Calculated properties

K2CaRhSi [P4/nmm]
functional: r2SCAN
cell volume per atom: 39.1 A^3/atom

Sc3In [Fm-3m]
functional: PBE
cell volume per atom: 23.3 A^3/atom
experiment: Sc3In (P63/mmc): volume = 23.13 Å³/atom (diffraction)

LiTi2N3 [Cmcm]
functional: r2SCAN+rVV10
cell volume per atom: 11.0 A^3/atom

barium disilicide (BaSi2) [R3m]
functional: r2SCAN
cell volume per atom: 26.2 A^3/atom
experiment: BaSi2 (P-3m1): volume = 25.20 Å³/atom (diffraction)

Sr(ClO2)2 [Ccce]
functional: r2SCAN+rVV10
cell volume per atom: 15.4 A^3/atom
experiment: volume = 16.28 Å³/atom (293 K, diffraction)

Nd3TiAs5 [P6_3/mcm]
functional: r2SCAN+rVV10
cell volume per atom: 22.1 A^3/atom

ScGa2 [Imma]
functional: r2SCAN
cell volume per atom: 17.7 A^3/atom
experiment: volume = 18.06 Å³/atom (diffraction)

GeSbTe2I [P-3m1]
functional: r2SCAN+D4
cell volume per atom: 33.0 A^3/atom

YbYInH2 [I4mm]
functional: r2SCAN
cell volume per atom: 17.6 A^3/atom

HgTaS2 [P-6m2]
functional: LDA
cell volume per atom: 19.7 A^3/atom

Nb4CoGe [I422]
functional: r2SCAN
cell volume per atom: 16.3 A^3/atom

Sr2BiAlO6 [R-3]
functional: rev-vdW-DF2
cell volume per atom: 12.8 A^3/atom